Computed values

HSE06+D3 gives yttrium aluminum garnet (Al5Y3O12) (remark: without LO-TO splitting) a top optical phonon of 892 cm-1. When Al5Y3O12 (Ia-3d) is measured, the highest zone-centre phonon is 857 cm⁻¹ (garnet, powder, 300 K, Raman spectroscopy).

vdW-DF3-opt2 gives chalcopyrite FeCuS2 (remark: without LO-TO splitting) a top optical phonon of 374 cm-1.

OFR2 predicts that rock-salt TiN (remark: without LO-TO splitting) has a top optical phonon of 532 cm-1.

r2SCAN0 predicts that monoclinic ZrS3 (P2_1/m) (remark: without LO-TO splitting) has a top optical phonon of 571 cm-1. In the lab, it shows a highest zone-centre phonon of 530 cm⁻¹ (Raman).